DFT results

copper aluminum chromium sulfide (CuAlCr4S8) (F-43m, #216); PBE0; highest spin magnetic moment among all atomic sites 2.827 μB; vs experiment: ordered moment 2.2 μB (for Cr, 2 K, powder neutron diffraction)
molybdenum nickel silicide (MoNiSi) (F-43m, #216); PBE; atomic volume 14.7 A^3/atom
antifluorite dipotassium selenide, biaxially strained by -1.5% in the (001) plane; PBEsol; density ρ 2.407 g/cm3; mean nearest-neighbour (NN) spacing 3.278 Å; min. Se–1NN distance 3.278 Å; longest Se bond length in the first coordination shell 3.278 Å; lattice strain Δd/d0 of the (001) planes 1.081 %; vs experiment: unstrained K2Se (C1 type, Fm-3m): density 2.251 g/cm³
nickel cobalt telluride (NiCo2Te4) (Fd-3m, #227); LDA; enthalpy of formation -0.14 eV/atom